Within MACE-MPA-0 (machine-learned potential), monoclinic HfVW2O10 (space group Cm) is found to have an average volume per atom of 14.1 Å³ per atom.
Within PBEsol, tetragonal AgPbOBr (space group P4/nmm) is found to have a calculated band gap of 0.24 eV.
Within SevenNet-0 (machine-learned potential), Li4Sn2S5O (space group Cm) is found to have a bulk elastic modulus of 31 GPa.
triclinic C6H4FNO2 (space group P-1) (under 1.5 GPa pressure) was studied in r2SCAN+D3(BJ), where its m_e* equals 1.76 m_0.
U2PtC2 (space group I4/mmm) was studied in MACE-MPA-0 (machine-learned potential), where its elastic stiffness c44 equals 51.68 GPa, its Poisson's ratio (Hill) equals 0.336, its polycrystalline P-wave velocity equals 4.014 km/s, its polycrystalline transverse sound velocity equals 1.996 km/s and its θ_D^el equals 268.1 K.
Within PBEsol, tetragonal In2CS (space group I-42d) is found to have an average volume per atom of 20.4 Å³ per atom.
Within TPSS, trigonal Cs2PdNiH6 (space group P-3m1) (remark: doubtful: the gap is so narrow that the bands may be inverted) is found to have a directional harmonic mean hole mass ⟨1/m_h*⟩⁻¹ of 0.379 m_0.
Within PBEsol+DMFT, Co4Cu3 (space group I4/mmm) (-1% uniaxial strain along [100]) is found to have a calculated band gap of 0.00 eV.
Zr3Fe8Zn (space group R3m) (spins ferromagnetic) was studied in OFR2 (remark: doubtful: it includes the strain energy of another functional's geometry), where its ΔE_f equals -0.21 eV/atom.
CuSnSb2 (space group I-42d) was studied in r2SCAN, where its N(E) within ~0.2 eV of E_F equals 0.510 states/eV per atom.
Within GW (G₀W₀@r2SCAN), C10H12N2 (space group Cc) (at 1.5 GPa) is found to have a calculated minimum direct band gap of 4.973 eV.
As measured, Zr (Im-3m) has a volume of 23.72 Å³/atom (diffraction). beta-Zr (space group Im-3m) was studied in r2SCAN (remark: doubtful), where its average volume per atom equals 23.0 Å³ per atom.
Sc5Co4Sn (space group P4/mmm) was studied in LDA, where its wavenumber of the lowest-lying optical phonon at the Brillouin zone centre (negative if imaginary) equals 50.85 1/cm.
Within HSE06, cubic Sc3InO (space group Pm-3m) (uniaxial [111] strain of +0.5%) is found to have a calculated band gap of 0.00 eV.
Cr3AgO8 (space group C2/m) was studied in PBEsol, where its average volume per atom equals 13.1 Å³ per atom.
Within EAM (force field), trigonal CoAg4Cu5 (space group P3m1) is found to have an average volume per atom of 14.3 Å³ per atom.
KSeO2F (space group P21/m) was studied in PBEsol, where its directional harmonic mean hole mass ⟨1/m_h*⟩⁻¹ equals 2.740 m_0.
hexagonal Hf2ScN (space group P63/mmc) (under biaxial strain of -3% in the (10-10) plane) was studied in r2SCAN, where its length of lattice vector c equals 15.19 angstrom, its calculated density equals 10.26 g/cm³, its average distance from each atom to its closest neighbor equals 2.440 angstrom, its smallest first-neighbour distance of hafnium equals 2.217 angstrom, its longest center-to-vertex distance in the Hf coordination polyhedron equals 2.273 angstrom and its strain perpendicular to the (10-10) plane equals 1.663 %.
orthorhombic HfPbO4 (space group Cmmm) was studied in HSE06, where its calculated minimum direct band gap equals 2.629 eV, its polycrystalline shear modulus in the Voigt-Reuss-Hill approximation equals 83.87 GPa, its Hill Young's modulus E_H equals 219.7 GPa, its Poisson's ratio (Hill) equals 0.310, its polycrystalline P-wave velocity equals 5.660 km/s and its polycrystalline transverse sound velocity equals 2.970 km/s.
tetragonal PdNiIn4 (space group P4/mmm) was studied in HSE06, where its N(E) within ~0.2 eV of E_F equals 0.310 states/eV per atom.
Within SevenNet-l3i5 (machine-learned potential), tetragonal La2Ni4PdSi3 (space group P-4m2) is found to have a bulk elastic modulus of 120 GPa.
rhombohedral SrNiH6 (space group R-3m) was studied in rMS-RPBEl, where its photon energy at which the absorption coefficient reaches 10 μm⁻¹ equals 3.173 eV, its R(589 nm) equals 16.50 %, its 589 nm refractive index equals 2.368, its optical extinction coefficient at a wavelength of 589 nm equals 0.000, its 193 nm refractive index equals 1.534 and its optical extinction coefficient at a wavelength of 193 nm equals 0.774.
cubic Rb3TaTe4 (space group I-43m) (under biaxial strain of +1.2% in the (001) plane) was studied in MS1, where its calculated band gap equals 1.63 eV.
Within LDA, rhombohedral Zn3Ga2Se6 (space group R3) (under biaxial strain of -2% in the (10-10) plane) is found to have a calculated band gap of 1.16 eV.